Simulation summary

[r²SCAN+rVV10] trigonal Cs3Ag2BaBr9 (No. 164): optical absorption per unit volume of a small spherical particle in water between 400 and 700 nm = 5.8 μm²/μm³, optical absorption per unit volume of a small spherical particle in water between 700 and 1350 nm = 20 μm²/μm³
[r²SCAN+U] triclinic In3WO7 (No. 1): stiffness coefficient c24 = -0.1 GPa, stiffness coefficient c25 = 0.7 GPa, stiffness coefficient c26 = 7.1 GPa, stiffness coefficient c34 = 1.2 GPa, stiffness coefficient c35 = 2.2 GPa, stiffness coefficient c36 = -13.2 GPa
[r²SCAN] monoclinic FeIr (No. 8): formation energy per atom = -0.1 eV/atom
[r²SCAN] UGeS (P4/nmm): plasma energy = 2.42 eV, rms Fermi velocity ⟨v_F²⟩^(1/2) = 2.22 ×10⁵ m/s, ρλ = 22.1 ×10⁻¹⁶ Ω m², smallest principal plasma frequency = 0.55 eV, maximum plasma energy ħω_p = 2.93 eV, figure of merit ρλ along the optimal transport axis = 14.9 ×10⁻¹⁶ Ω m²
[r²SCAN] Ti2NiPt (Pmmn): modulus of rigidity = 48.6 GPa, Young's modulus of elasticity = 133 GPa, lateral contraction ratio ν = 0.37, ρ_calc = 9.73 g/cc, B = 171 GPa, A^U = 4.7
[r²SCAN+U] monoclinic CrTiF6 (No. 12): Curie temperature = 25 K, MFA critical temperature Tc = 47 K, Curie–Weiss temperature = 31 K, total magnon bandwidth W_mag = 31 meV, quadratic spin-wave dispersion coefficient = 18 meV Å², exchange stiffness constant Aex = 0.28 pJ/m
[r²SCAN] orthorhombic SrAg2GeS4 (No. 23): stiffness coefficient c44 = 19.1 GPa, stiffness coefficient c55 = 19.9 GPa, stiffness coefficient c66 = 19.2 GPa
[r²SCAN shifted to the HSE06 gap] orthorhombic NaBiZn2F8 (No. 65): E_onset (direct absorption, α = 1/μm) = 6.17 eV, computed optical absorption onset relative to Eg = 0.33 eV, E_onset (direct absorption, α = 10/μm) = 6.19 eV, linear absorption coefficient (direct transitions, 589 nm) = 0.00 per μm, ideal solar cell efficiency for a 0.5 μm thick absorber with direct absorption only = 0.0 %
[r²SCAN+rVV10] monoclinic SrAgBr2Cl (No. 11): hole eff. mass (b direction) = 0.88 m_e, hole effective mass along [100] = 3.5 m_e
[HSE06] orthorhombic CaSiN2 (No. 33): computed electronic band gap = 4.8 eV [expt.: CaSiN2 (orthorhombic, Pbca): optical gap = 4.16 eV (powder, diffuse reflection spectrum)]
[r²SCAN+U] orthorhombic AgCuIrO4 (No. 74): density of states at the Fermi level with spin-orbit coupling = 0.55 per eV per atom
[r²SCAN+rVV10 shifted to the HSE06 gap] monoclinic C4H3O2N2I (No. 4): E_onset (direct absorption, α = 1/μm) = 4.14 eV, computed optical absorption onset relative to Eg = 0.07 eV, E_onset (direct absorption, α = 10/μm) = 4.16 eV, linear absorption coefficient (direct transitions, 589 nm) = 0.00 per μm, ideal solar cell efficiency for a 0.5 μm thick absorber with direct absorption only = 0.0 %
[r²SCAN shifted to the HSE06 gap] trigonal AlP3O9 (No. 165): real part of the refractive index at 589 nm with the electric field perpendicular to c = 1.55, refractive index nc at 589 nm = 1.58 [expt.: AlP3O9 (amorphous): refractive index = 1.531 (at 546.1 nm); AlP3O9 (I-43d): refractive index = 1.545 (powder, at 589 nm, grain immersion)]
[r²SCAN] tetragonal Y2NiAuC (No. 123): ⟨V_Bader⟩(Y) = 15.0 Å^3, ⟨V_Bader⟩(Ni) = 16.3 Å^3, ⟨V_Bader⟩(Au) = 31.0 Å^3, ⟨V_Bader⟩(C) = 13.7 Å^3
[r²SCAN+rVV10] BaAs2S4 (Cc): electron effective mass at 12° from [101] = 0.60 m_e, electron effective mass at 9° from [10−1] = 1.1 m_e, electron m* (∥ b) = 1.5 m_e
[r²SCAN] orthorhombic BaRh (No. 62): unscreened Drude plasma energy = 1.82 eV, minimum unscreened plasma energy over polarizations = 0.70 eV, lowest plasmon energy = 8.34 eV, solar energy absorption of an opaque layer = 50 %, T_vis of a 10 nm film = 27 %, width of the hyperbolic frequency range = 0.21 eV
[r²SCAN] monoclinic Rb2AgHg (No. 11): cell volume per atom = 42 Å^3/atom
[r²SCAN] Ti6FeSn2 (P-62m): Ti 3d orbital occupancy per atom = 2.9, mean energy of the filled titanium 3d states measured from the Fermi level = -1.37 eV, Fe 3d orbital occupancy per atom = 6.9, mean energy of the filled iron 3d states measured from the Fermi level = -2.10 eV, Sn 5s orbital occupancy per atom = 1.4, mean energy of the filled tin 5s states measured from the Fermi level = -8.02 eV
[r²SCAN+rVV10] rhombohedral MnPt3Te8 (No. 166): formation energy per atom = -0.4 eV/atom
[r²SCAN+rVV10] rhombohedral As8Te9 (No. 166): ε2^inter(3 eV) = 12, ε2^inter(5 eV) = 2.4
[r²SCAN] orthorhombic YSc3In4 (No. 51): yttrium 4d density of states at the Fermi energy per eV per yttrium atom = 0.52, scandium 3d density of states at the Fermi energy per eV per scandium atom = 0.65, indium 5s density of states at the Fermi energy per eV per indium atom = 0.036, indium 5p density of states at the Fermi energy per eV per indium atom = 0.12
[r²SCAN+rVV10 shifted to the HSE06 gap] trigonal Cs2AgNdI6 (No. 164) (remark: 4f levels left out): E_onset (direct absorption, α = 1/μm) = 3.32 eV, computed optical absorption onset relative to Eg = 0.06 eV, E_onset (direct absorption, α = 10/μm) = 3.57 eV, linear absorption coefficient (direct transitions, 589 nm) = 0.00 per μm, ideal solar cell efficiency for a 0.5 μm thick absorber with direct absorption only = 2.1 %
[r²SCAN] cubic Co3CdN (No. 221): ε2^inter(3 eV) = 15, ε2^inter(5 eV) = 14
[r²SCAN] monoclinic K4BiNp3O12 (No. 12): me* (DOS) = 5.6 m_e, effective density of states in the conduction band at 300 K = 3.3e+20 cm⁻³, gap to the next-higher conduction band in the same spin channel = 0.00 eV, mh = 13 m_e, density of states effective mass of holes = 8.2 m_e, effective valence band density of states (300 K) = 5.9e+20 cm⁻³